Simulation summary

LaNiAl [C2/m, No. 12] by HSE06 → volume 20.9 Å³/atom
Co2Ru2NiAg [Amm2, No. 38] by PBEsol → volume 12.4 Å³/atom
Pt8Li [I4/mmm] by GFN1-xTB (tight binding) → volume 15.6 Å³/atom
SrMg2Sb2O8 [R-3, No. 148] by PBEsol → volume 13.2 Å³/atom
CS14 [R-3m, No. 166], at a pressure of 2 GPa by r²SCAN+rVV10 → volume 22.6 Å³/atom; vs measured: CS14 (R-3m) at ambient pressure: volume = 25.30 Å³/atom (diffraction)
Rb2TlTb3S6 [C2/m], at 1 GPa by MACE-MPA-0+D3(BJ) (machine-learned potential) → volume 25.9 Å³/atom
Hf3Pt2NiAl3 [P-62m, No. 189], +2.4% [0001] uniaxial strain by PET-OMAD-S (machine-learned potential) → volume 16.6 Å³/atom
CrCoFe6 [I4/mmm, No. 139] by LDA (remark: doubtful) → volume 10.5 Å³/atom